Simulation summary

FeAsO4 (Pmn21), iron-site lead, site fraction 1/4 / PBEsol+DMFT (remark: not the ground state) / largest lasting magnetic moment of any d shell in the paramagnetic regime 4.672 μB / largest instantaneous d-electron local moment 4.704 μB
CsNaTe(1 0 0) slab (P4/nmm), 13.1 Å thin film / HISS / valence band maximum below the vacuum level 4.4 eV
Pt5TlP (P4/mmm) / optPBE-vdW / DOS within ~0.4 eV of EF 0.265 states/eV per atom
La2Ir2Pt2P3 (I-4m2), neutral phosphorus vacancy (4-fold site), supercell size: 36 atoms / HSE06 / DOS within ~0.4 eV of EF 0.294 states/eV per atom
Ca2AgAuAs2(11-20) slab (P-6m2), 6.6 Å thin film / PBEsol / DOS within ~0.2 eV of EF 0.172 states/eV per atom
CmCdO2 (P4/mmm) / LDA+U+SOC / total magnetic moment per atom 1.7 μB per atom
YHBrI, neutral hydrogen vacancy in a sheet, 36-atom host supercell, chemical potentials taken from the elemental phases / r2SCAN+rVV10 / E_form 1.1 eV
Co3PtNi3 (P63/m) / EAM (force field) / volume per atom 11 Å^3/atom
CoCu3Al4 (P4/mmm) / r²SCAN / DOS within ~0.2 eV of EF 0.200 states/eV per atom / electron spin polarization in an energy window around EF 15.19 % / largest local spin magnetic moment μ_spin 0.849 μB
PbSnSe2(11-20) slab (R-3m), 6.4 Å thin film / optB88-vdW (remark: doubtful: it includes the strain energy of another functional's geometry) / surface energy 0.6 J/m2
Zr2MoSi2 (P4/mbm), silicon-site carbon, site fraction 1/12 / HSE06 / substitution energy E_sub 2.2 eV
Ca2MgAu3Al4 (C222), Sn substituting for Al (site 3 of 3), 1 in 12 / HSE06 / substitution energy E_sub -0.2 eV
TmFe4Cu3O12 (Im-3) / PBEsol / a 7.080 Å [observed: a = 7.309 Å (300 K, diffraction)]
Ti3WRu4(11-20) slab (R-3m), 8.6 Å thin film / HSE12s (remark: doubtful) / DOS within ~0.2 eV of EF 0.486 states/eV per atom
SrCo2Sb2(1 0 1) slab (I4/mmm), 8.0 Å thin film / HSE06 (remark: doubtful) / work function φ 4.9 eV
ordered YSc1.5In1.5N4 (P-4m2), neutral yttrium-on-indium antisite defect (site 3 of 3), 32-atom host supercell, chemical potentials taken from the elemental phases / PET-OMAD-S+D3(BJ) (machine-learned potential) / E_form -4.3 eV
MgHf2Ir3(1 0 1) slab (P4/mmm), 9.0 Å thin film / mBEEF / work function φ 3.8 eV
Mg3VRh4(1 1 0) slab (P4/mmm), 10.8 Å thin film / HSE06 / theoretical band-gap energy 0.0 eV
ordered Cd0.75Hg0.25Se0.5Te0.5 (Amm2), neutral oxygen interstitial defect, 32-atom host supercell, chemical potentials taken from the elemental phases / HSE06 / E_form 0.1 eV
ordered Mg0.25Zn0.75Ge0.5Si0.5O3 (P1) / MACE-MPA-0+D3(BJ) (machine-learned potential) / bulk modulus 67 GPa
ordered In0.5Ga0.5Se (P-6m2), selenium-site chlorine (site 2 of 4), site fraction 1/24 / HSE06+D3(BJ) / theoretical energy gap between occupied and unoccupied states 0.000 eV
ordered Hg0.5Zn0.5Se0.5Te0.5(11-20) slab (P3m1), 4.3 Å thin film / PBEsol / surface energy 0.2 J/m2
Ti4Fe(1 1 0) slab (I4/m), 15.0 Å thin film / MS-PBEl / work function φ 3.7 eV
Ca3PbH2(1 1 0) slab (Cmcm), 20.8 Å thin film / LDA (remark: doubtful: it includes the strain energy of another functional's geometry) / surface energy 0.9 J/m2